DFT results

compound, symmetry, case, theory, result, expt.
Nb2Fe3Co intermetallic, "R-3m, No. 166", -, HSE03, density of states within about 0.2 eV of the Fermi level 0.766 states/eV per atom; spin polarisation near the Fermi level 64.07 %; largest spin moment on one atom 3.200 μB, -
MgRuCuSn intermetallic, "F-43m, No. 216", -, rev-vdW-DF2, density of states within about 0.2 eV of the Fermi level 0.518 states/eV per atom; mean Fermi velocity 5.869 10⁵ m/s, -
OsGa intermetallic, "Pm-3m, No. 221", at the lattice parameters of FeGa, WC, density of states within about 0.2 eV of the Fermi level 0.566 states/eV per atom; mean Fermi velocity 7.637 10⁵ m/s, -
Y3Au2Ag intermetallic, "P4/mmm, No. 123", -, DFT (LDA), density of states within about 0.2 eV of the Fermi level 0.593 states/eV per atom, -
VO, P4/nmm, -, LDA (VWN), density of states within about 0.2 eV of the Fermi level 0.737 states/eV per atom; mean Fermi velocity 3.531 10⁵ m/s, -
W2Al intermetallic, "P-3m1, No. 164", -, BEEF-vdW, "density of states within about 0.2 eV of the Fermi level 0.534 states/eV per atom; mean Fermi velocity 5.661 10⁵ m/s; Drude plasma energy (mean over directions) 5.901 eV; Drude plasma energy (in the basal plane) 6.158 eV; Drude plasma energy (along c) 5.350 eV; resistivity times mean free path, ρλ (mean over directions) 9.392 10⁻¹⁶ Ω m²", -
hafnium ruthenium titanium silicide HfRuTiSi2, "I-4m2, No. 119", -, PBEsol+SOC, density of states within about 0.2 eV of the Fermi level 0.563 states/eV per atom, -
YCu4Ag, F-43m, -, DFT-HSE06, density of states within about 0.2 eV of the Fermi level 0.497 states/eV per atom, -
Fe3Ge, Fm-3m, +2.4% uniaxial strain along [111], DFT-r2SCAN, "density of states within about 0.2 eV of the Fermi level 0.818 states/eV per atom; mean Fermi velocity 3.415 10⁵ m/s; spin polarisation near the Fermi level -53.71 %; largest spin moment on one atom 2.721 μB; energy relative to the unstrained cell 4.471 meV/atom; uniaxial stress, positive in tension 4.896 GPa", "unstrained Fe3Ge (Pm-3m): ordered moment 2.2 μB (for Fe, by magnetisation measurements)"
Ti2ZrVGe2, P-4m2, -0.5% biaxial strain in the (001) plane, DFT-HSE06, "density of states within about 0.2 eV of the Fermi level 0.607 states/eV per atom; energy relative to the unstrained cell 0.684 meV/atom; mean in-plane stress, positive in tension -1.376 GPa", -
scandium cobalt aluminum germanide Sc3CoAl3Ge2, "P-62m, No. 189", +0.5% (10-10) biaxial strain, DFT-r2SCAN, "density of states within about 0.2 eV of the Fermi level 0.296 states/eV per atom; energy relative to the unstrained cell 0.647 meV/atom; mean in-plane stress, positive in tension 1.198 GPa", -
chromium tantalum carbide Cr2Ta2C3, "C2/m, No. 12", -, DFT-HSE06, density of states within about 0.2 eV of the Fermi level 0.255 states/eV per atom; shear modulus (Hill average) 179.6 GPa; Young's modulus (Hill average) 443.1 GPa; Poisson's ratio (Hill average) 0.234; longitudinal speed of sound in a polycrystal 6.801 km/s; transverse speed of sound in a polycrystal 4.010 km/s, -
CoFe8 intermetallic, "I4/mmm, No. 139", -, HISS, density of states within about 0.2 eV of the Fermi level 0.446 states/eV per atom, -
GaGeAs, "R-3m, No. 166", at the lattice parameters of GaGeSb, optPBE-vdW, density of states within about 0.2 eV of the Fermi level 0.059 states/eV per atom, -
tungsten titanium carbide WTi2C3, "Cm, No. 8", -, DFT-PBEsol, "density of states within about 0.2 eV of the Fermi level 0.570 states/eV per atom; Drude plasma energy (mean over directions) 2.287 eV; resistivity times mean free path, ρλ (mean over directions) 20.42 10⁻¹⁶ Ω m²", -
EuAgSeF, "P4/nmm, No. 129", under uniaxial strain of +2% in the [110] direction, DFT-PBEsol, "density of states within about 0.2 eV of the Fermi level 2.600 states/eV per atom; spin polarisation near the Fermi level 98.77 %; largest spin moment on one atom 6.717 μB; energy relative to the unstrained cell 1.760 meV/atom; uniaxial stress, positive in tension 1.431 GPa", -
hafnium gold aluminum silicide Hf3AuAl3Si2, "P-62m, No. 189", -, DFT-PBEsol, density of states within about 0.2 eV of the Fermi level 0.538 states/eV per atom; shear modulus (Hill average) 53.08 GPa; Young's modulus (Hill average) 141.6 GPa; elastic constant C11 194.0 GPa; elastic constant C12 124.5 GPa; elastic constant C13 109.5 GPa, -
HgSn3Te3Se, "Amm2, No. 38", at the lattice parameters of PbSn3Te3Se, LAK, density of states within about 0.2 eV of the Fermi level 0.069 states/eV per atom, -
Ti2GeAsTe2, P-4m2, on the lattice of Ti2SiAsTe2, SCAN+rVV10, density of states within about 0.2 eV of the Fermi level 0.337 states/eV per atom, -
WV intermetallic, "Pm-3m, No. 221", -, DFT (LDA), density of states within about 0.2 eV of the Fermi level 0.725 states/eV per atom; mean Fermi velocity 6.376 10⁵ m/s, -
La2Ge2S, R-3m, -, r²SCAN+SOC, density of states within about 0.2 eV of the Fermi level 0.333 states/eV per atom, -
Sc3Sn intermetallic, "P6_3/mmc, No. 194", -, DFT-HSE06, density of states within about 0.2 eV of the Fermi level 1.168 states/eV per atom, -
Cu2In intermetallic, "P4/nmm, No. 129", -, r²SCAN+SOC, density of states within about 0.2 eV of the Fermi level 0.363 states/eV per atom, -
Nb2V3Fe intermetallic, "R-3m, No. 166", -, MS1, density of states within about 0.2 eV of the Fermi level 0.804 states/eV per atom, -